First-principles data

[r2SCAN] Fe2YB6 (Immm): largest site-resolved magnetic moment = 1.52 μB, magnetization = 0.00 T, Fermi-level spin polarization magnitude = 0.00 %, energy of the lowest non-ferromagnetic order relative to the ferromagnetic state = -36 meV per magnetic atom
[r2SCAN] Fe3MgSr4O12 (Im-3m): largest site-resolved magnetic moment = 2.64 μB, magnetization = 0.53 T, Fermi-level spin polarization magnitude = 31 %, energy of the lowest non-ferromagnetic order relative to the ferromagnetic state = 40 meV per magnetic atom
[r2SCAN] NiY3Te (C2/m) (remark: the magnetic order is undecided): largest site-resolved magnetic moment = 0.13 μB, magnetization = 0.07 T, Fermi-level spin polarization magnitude = 19 %
[r2SCAN+U] cubic perovskite FeSrO3 (Pm-3m): largest site-resolved magnetic moment = 3.50 μB, magnetization = 0.82 T, Fermi-level spin polarization magnitude = 97 %, energy of the lowest non-ferromagnetic order relative to the ferromagnetic state = 28 meV per magnetic atom; vs experimental value: ordered moment 2.7 μB (perovskite, for Fe, 77 K, helical spin structure), saturation moment per atom 0.7 μB (in a saturating field, 4 K, pulsed-field magnetization along [111])
[r2SCAN+rVV10] spinel Cu2GeO4 (I41/amd): largest site-resolved magnetic moment = 0.67 μB, magnetization = 0.00 T, energy of the lowest non-ferromagnetic order relative to the ferromagnetic state = -21 meV per magnetic atom; vs experimental value: ordered moment 0.89 μB (for Cu, 2 K, neutron powder diffraction)
[r2SCAN+rVV10] NbSeS (Pnma) (remark: the magnetic order is undecided): largest site-resolved magnetic moment = 0.47 μB, magnetization = 0.16 T, Fermi-level spin polarization magnitude = 69 %, energy of the lowest non-ferromagnetic order relative to the ferromagnetic state = 2 meV per magnetic atom
[r2SCAN+rVV10] EuCsAsS3 (P2_1/c) (remark: the magnetic order is undecided): largest site-resolved magnetic moment = 6.80 μB, magnetization = 0.49 T, energy of the lowest non-ferromagnetic order relative to the ferromagnetic state = 0.0 meV per magnetic atom
[HSE06] BaV8O16 (P-1): largest site-resolved magnetic moment = 1.48 μB, magnetization = 0.40 T, energy of the lowest non-ferromagnetic order relative to the ferromagnetic state = 1 meV per magnetic atom
[r2SCAN] InNi2Pu2 (P4/mbm): largest site-resolved magnetic moment = 4.63 μB, magnetization = 0.00 T, Fermi-level spin polarization magnitude = 0.00 %, energy of the lowest non-ferromagnetic order relative to the ferromagnetic state = -34 meV per magnetic atom
[HSE06] Cu8Ti15IrO40 (P1) (remark: the magnetic order is undecided): largest site-resolved magnetic moment = 0.76 μB, magnetization = 0.02 T, energy of the lowest non-ferromagnetic order relative to the ferromagnetic state = -6 meV per magnetic atom
[r2SCAN] Co2MnY2 (Cmce): largest site-resolved magnetic moment = 3.59 μB, magnetization = 0.67 T, Fermi-level spin polarization magnitude = 34 %, energy of the lowest non-ferromagnetic order relative to the ferromagnetic state = 14 meV per magnetic atom
[r2SCAN+U] CrFeLi2O4 (C2/m) (remark: the magnetic order is undecided): largest site-resolved magnetic moment = 3.98 μB, magnetization = 0.33 T, energy of the lowest non-ferromagnetic order relative to the ferromagnetic state = -45 meV per magnetic atom
[r2SCAN] Fe7Re2 (C2/m): largest site-resolved magnetic moment = 2.63 μB, magnetization = 1.76 T, Fermi-level spin polarization magnitude = 29 %, energy of the lowest non-ferromagnetic order relative to the ferromagnetic state = 55.6 meV per magnetic atom
[r2SCAN] Pd13Fe3 (Im-3m): largest site-resolved magnetic moment = 3.57 μB, magnetization = 0.72 T, Fermi-level spin polarization magnitude = 61 %, energy of the lowest non-ferromagnetic order relative to the ferromagnetic state = 93 meV per magnetic atom
[r2SCAN] Ga2Co15Ce2 (R-3m): largest site-resolved magnetic moment = 1.84 μB, magnetization = 1.04 T, Fermi-level spin polarization magnitude = 55 %
[r2SCAN+rVV10] GaY2Si (P2_1/m) (remark: the magnetic order is undecided): largest site-resolved magnetic moment = 0.10 μB, magnetization = 0.00 T, Fermi-level spin polarization magnitude = 0.00 %, energy of the lowest non-ferromagnetic order relative to the ferromagnetic state = -4 meV per magnetic atom
[r2SCAN+rVV10] CeSbS (P4/nmm) (remark: the magnetic order is undecided): largest site-resolved magnetic moment = 0.96 μB, magnetization = 0.00 T, Fermi-level spin polarization magnitude = 0.00 %
[r2SCAN+rVV10] NaRb8 (I4/mmm) (remark: the magnetic order is undecided): largest site-resolved magnetic moment = 0.07 μB, magnetization = 0.00 T, Fermi-level spin polarization magnitude = 8 %
[r2SCAN] C38-type AlMnGe: largest site-resolved magnetic moment = 2.56 μB, magnetization = 0.62 T, Fermi-level spin polarization magnitude = 46 %, energy of the lowest non-ferromagnetic order relative to the ferromagnetic state = 25 meV per magnetic atom; vs experimental value: ordered moment 1.4 μB (powder, for Mn, neutron diffraction), saturation magnetisation 0.36 T
[r2SCAN] RuAl31O48 (R3) (remark: the magnetic order is undecided): largest site-resolved magnetic moment = 0.62 μB, magnetization = 0.02 T, energy of the lowest non-ferromagnetic order relative to the ferromagnetic state = 0.0 meV per magnetic atom
[r2SCAN] Ga7MnSi8O28 (P1) (remark: the magnetic order is undecided): largest site-resolved magnetic moment = 3.16 μB, magnetization = 0.10 T, energy of the lowest non-ferromagnetic order relative to the ferromagnetic state = 0.0 meV per magnetic atom
[r2SCAN+U] Ba24GaV7O40 (I-4m2) (remark: the magnetic order is undecided): largest site-resolved magnetic moment = 0.72 μB, magnetization = 0.00 T, energy of the lowest non-ferromagnetic order relative to the ferromagnetic state = 0.0 meV per magnetic atom
[r2SCAN] NiTh (Pnma): largest site-resolved magnetic moment = 0.05 μB, magnetization = 0.03 T, Fermi-level spin polarization magnitude = 9 %
[r2SCAN+rVV10] Mg4NiIn8Sn3As16 (I-4m2): largest site-resolved magnetic moment = 0.89 μB, magnetization = 0.00 T, Fermi-level spin polarization magnitude = 0.00 %, energy of the lowest non-ferromagnetic order relative to the ferromagnetic state = -11 meV per magnetic atom